DFT results

cubic Kr [Fm3̄m], at 4 GPa by HISS -> onset of strong absorption (10 per μm) 10.29 eV, reflectance at 589 nm 4.811 %, refractive index at 589 nm 1.562, extinction coefficient at 589 nm 0.000, refractive index at 193 nm 1.662, extinction coefficient at 193 nm 0.000 [experiment: Kr (solid, Fm-3m) at ambient pressure: refractive index = 1.367 (at 589 nm, 67 K)]
V2PdSi2 [P4/mbm] by DFT-PBEsol -> density of states within about 0.2 eV of the Fermi level 0.840 states/eV per atom
orthorhombic MgHg₄S₂Se₃ [Imm2] by PET-MAD-S 1.6 (machine-learned potential) -> formation energy -0.48 eV per atom
tetragonal Nb₂Mg [I4/mmm] by PET-OMAD-S (machine-learned potential) -> bulk modulus 88 GPa
NpSi2 [C2/c], +1% biaxial strain in the (010) plane by DFT-PBEsol -> volume 17.9 Å³ per atom
spinel CdGa2O4 [Fd-3m], at 4 GPa by DFT-r2SCAN -> calculated band gap 2.42 eV [experiment: CdGa2O4 (Fd-3m) at ambient pressure: band gap = 3.5 eV (powder, diffuse reflectance)]
orthorhombic Hg₆SSe₂Te₃ [Pmm2] by N12 -> bulk modulus 42 GPa
orthorhombic ErSeI [Pmmn] by rVV10 (remark: not the ground state) -> lattice constant b 5.671 Å, density 5.968 g/cm³, mean distance to the nearest neighbour 2.917 Å
PtPdNiGa [Pmmm] by OFR2 -> calculated band gap 0.00 eV
thiospinel NiCo₂S₄ by DFT-PBEsol -> volume 13.9 Å³ per atom
monoclinic Ag₂ZnSiSSe₃ [Cm] by DFT-PBEsol -> bulk modulus 63 GPa
tetragonal Sr₃Mg₄La [P4/mmm], at the lattice parameters of Ba₃Mg₄La by rMS-RPBEl -> density of states within about 0.2 eV of the Fermi level 1.091 states/eV per atom
trigonal RbHgTlCl₆ [P312], at the lattice parameters of CsHgTlCl₆ by TASK -> calculated smallest direct gap 3.021 eV
MgAg5P [P4/mmm] by SevenNet-l3i5 (machine-learned potential) -> lowest optical phonon at the zone centre (negative if imaginary) 59.54 cm⁻¹
rhombohedral Hf₃Te₂Se [R32] by DFT-PBEsol -> shear modulus (Hill average) 68.28 GPa, Young's modulus (Hill average) 172.1 GPa, elastic constant C11 167.9 GPa, elastic constant C12 72.84 GPa, elastic constant C13 100.3 GPa, elastic constant C33 216.3 GPa
Zr2AuGa3 [R-3m] by PET-MAD-S 1.6 (machine-learned potential) -> volume 17.3 Å³ per atom